compound	symmetry	case	lab value	functional	result
rock-salt BaTe	-	-	-	DFT-LDA	VRH Poisson's ratio 0.270; polycrystalline P-wave velocity 3.351 km s⁻¹; aggregate shear-wave velocity V_S 1.880 km s⁻¹; Θ_D (elastic) 180.6 K
AsGa	-	-	Poisson's ratio 0.24, Knoop hardness 750 kgf/mm² (cubic, 298 K), longitudinal speed of sound 5.15 km/s (acoustic velocity for backward Brillouin scattering), transverse speed of sound 3.35 km/s (single crystal, 300 K, piezoelectrically active shear mode), Debye temperature 344 K (zincblende, 300 K)	r2SCAN meta-GGA	VRH Poisson's ratio 0.238; Vickers hardness (empirical model) 7.101 GPa; polycrystalline P-wave velocity 5.109 km s⁻¹; aggregate shear-wave velocity V_S 2.994 km s⁻¹; Θ_D (elastic) 348.1 K
AlSb	-	-	Poisson's ratio 0.26 (polycrystal, 298 K), Knoop hardness 4 GPa, longitudinal speed of sound 4.85 km/s (298 K), transverse speed of sound 2.84 km/s, Debye temperature 292 K (referred to 0 K)	DFT (PBEsol)	VRH Poisson's ratio 0.271; Vickers hardness (empirical model) 4.407 GPa; polycrystalline P-wave velocity 4.684 km s⁻¹; aggregate shear-wave velocity V_S 2.625 km s⁻¹; Θ_D (elastic) 282.6 K
AuCu3-type Tl3Y	-	-	-	r2SCAN meta-GGA	VRH Poisson's ratio 0.352; polycrystalline P-wave velocity 2.688 km s⁻¹; aggregate shear-wave velocity V_S 1.284 km s⁻¹; Θ_D (elastic) 144.7 K
C3NTi4	Pm-3m	-	-	PW91	VRH Poisson's ratio 0.200; polycrystalline P-wave velocity 10.20 km s⁻¹; aggregate shear-wave velocity V_S 6.242 km s⁻¹; Θ_D (elastic) 952.4 K
L12 Cu3Pt	-	-	-	DFT (PBE)	VRH Poisson's ratio 0.351; polycrystalline P-wave velocity 4.430 km s⁻¹; aggregate shear-wave velocity V_S 2.121 km s⁻¹; Θ_D (elastic) 302.3 K
GeTi	F-43m	in the unit cell of SnGe	-	DFT (PBE)	VRH Poisson's ratio 0.393; polycrystalline P-wave velocity 3.256 km s⁻¹; aggregate shear-wave velocity V_S 1.369 km s⁻¹; Θ_D (elastic) 148.6 K
ordered Sn0.125Si0.875	P-43m	-	-	r2SCAN meta-GGA	VRH Poisson's ratio 0.219; Vickers hardness (empirical model) 9.087 GPa; polycrystalline P-wave velocity 7.448 km s⁻¹; aggregate shear-wave velocity V_S 4.466 km s⁻¹; Θ_D (elastic) 527.4 K
ordered Cd0.75Hg0.25Te	P-43m	-	-	DFT (PBEsol)	VRH Poisson's ratio 0.346; polycrystalline P-wave velocity 3.101 km s⁻¹; aggregate shear-wave velocity V_S 1.504 km s⁻¹; Θ_D (elastic) 155.3 K
TeZn	-	-	Poisson's ratio 0.3, longitudinal speed of sound 3.8 km/s (298 K), Debye temperature 225.3 K (from elastic constants, ultrasonic elastic constants at low temperature)	r2SCAN meta-GGA	VRH Poisson's ratio 0.280; polycrystalline P-wave velocity 3.868 km s⁻¹; aggregate shear-wave velocity V_S 2.139 km s⁻¹; Θ_D (elastic) 233.0 K
alpha-Sn	Fd-3m	-	Debye temperature 210 K (gray, calorimetric, low-temperature limit); Sn (I41/amd): Vickers hardness 7 kgf/mm² (microhardness), longitudinal speed of sound 3320 m/s (298 K, rolled), transverse speed of sound 1670 m/s, or 1.67 km/s (298 K, rolled); Sn (tetragonal, I41/amd): Poisson's ratio 0.33 (298 K)	rev-vdW-DF2	VRH Poisson's ratio 0.276; Vickers hardness (empirical model) 3.024 GPa; polycrystalline P-wave velocity 3.443 km s⁻¹; aggregate shear-wave velocity V_S 1.915 km s⁻¹; Θ_D (elastic) 192.1 K
Mg2Th	Fd-3m	-	-	r2SCAN meta-GGA	VRH Poisson's ratio 0.327; polycrystalline P-wave velocity 3.626 km s⁻¹; aggregate shear-wave velocity V_S 1.839 km s⁻¹; Θ_D (elastic) 207.0 K
zinc-blende ScN	F-43m	-	ScN (Fm-3m): Debye temperature 721 K	DFT (PBE)	VRH Poisson's ratio 0.353; polycrystalline P-wave velocity 7.724 km s⁻¹; aggregate shear-wave velocity V_S 3.681 km s⁻¹; Θ_D (elastic) 504.4 K
GeTiO4	F-43m	-	-	DFT (PBE)	VRH Poisson's ratio 0.398; polycrystalline P-wave velocity 7.545 km s⁻¹; aggregate shear-wave velocity V_S 3.111 km s⁻¹; Θ_D (elastic) 367.9 K
ZnO	F-43m	-	ZnO (P63mc): Poisson's ratio 0.345 (isotropic average of measured elastic constants), longitudinal speed of sound 6350 m/s, transverse speed of sound 2945 m/s (single crystal, thickness shear mode); ZnO (wurtzite, P63mc): Debye temperature 416 K (extrapolated to 0 K)	DFT (PBEsol)	VRH Poisson's ratio 0.375; polycrystalline P-wave velocity 5.891 km s⁻¹; aggregate shear-wave velocity V_S 2.634 km s⁻¹; Θ_D (elastic) 388.1 K
rock-salt InN	Fm-3m	in the unit cell of ScN	unstrained InN (P63mc): Debye temperature 660 K (calorimetric, fit over narrow temperature range, heat capacity Debye fit)	DFT (PBEsol)	VRH Poisson's ratio 0.292; polycrystalline P-wave velocity 7.186 km s⁻¹; aggregate shear-wave velocity V_S 3.894 km s⁻¹; Θ_D (elastic) 578.5 K